compound; space group; theory; remark; formation energy per atom [eV atom⁻¹]; experiment
AlLa2O6Sc; R-3, #148; GGA-PBEsol; -; -3.53; -
Mg2Tm12V2Fe; I4/mmm; GGA-PBE; -; 0.09; -
O5Sn4; I4/m, #87; GGA-PBE; -; -0.97; -
ordered Ta0.75Nb0.25Ru; I4/mmm, #139; GGA-PBE; -; -0.29; -
B2 AgMg; -; PET-MAD-S 1.6 (machine-learned potential); -; -0.22; formation enthalpy = -36.9 kJ/mol, or -0.1912 eV/atom (273 K, tin solution calorimetry)
TlGaTe2; R-3m; GGA-PBEsol; -; -0.20; -
TaAu7; Im-3m; r²SCAN; -; 0.24; -
Br2Cs2F4Zr; P4/mmm, #123; PET-MAD-S 1.6 (machine-learned potential); -; -2.73; -
Ag3Sb; Pmm2, #25; r²SCAN; doubtful: it includes the strain energy of another functional's geometry; 0.12; formation enthalpy = 0.841 kJ/mol (298.15 K, solid-state galvanic cell)
BaCaPd4P4; I4/mmm; GGA-PBEsol; -; -0.83; -
Ir2NiRuSi8; Cm, #8; PET-OMat-S (machine-learned potential); -; -0.42; -
layered hexagonal scandium mononitride; -; PET-OMAD-S (machine-learned potential); -; -1.97; ScN (Fm-3m): formation enthalpy = -75 kcal/mol (298 K)
alpha-gallia; R-3c, #167; MACE-MPA-0 (machine-learned potential); -; -1.99; Ga2O3 (β, monoclinic, C2/m): formation enthalpy = -1089.1 kJ/mol
Cd2PbS3; Imm2, #44; SevenNet-l3i5 (machine-learned potential); -; -0.54; -
ordered NaMg0.5Cd0.5; P6_3/mmc, #194; MACE-MPA-0 (machine-learned potential); -; -0.02; -
rutile GeO2; P42/mnm; SCAN; doubtful: it includes the strain energy of another functional's geometry; -1.87; formation enthalpy = -580.2 kJ/mol (crII, 298.15 K)